Computed values

formula & symmetry & functional & result & measured \\
\hline
Tl$_{2}$LiYI$_{6}$ & No. 225 & WC & computed smallest direct gap 2.360 eV & - \\
VOCl & No. 59 & rVV10 & computed E$_{g}$ 0.00 eV & optical gap 2.1 eV (roughly, at an unstated temperature, by optical absorption, on thin flakes) \\
Cu$_{3}$TaSe$_{4}$ & No. 215 & GGA-PBEsol & VRH shear modulus G 14.78 GPa; Young's modulus (Voigt–Reuss–Hill average) 41.65 GPa; single-crystal elastic constant C11 94.52 GPa; single-crystal elastic constant C12 67.63 GPa; single-crystal elastic constant C44 15.74 GPa & - \\
Ga2O3 & Pbcn & optB88-vdW & cell volume per atom 9.7 Å³/atom & Ga2O3 (C2/m): volume 10.44 Å³/atom (273 K, diffraction) \\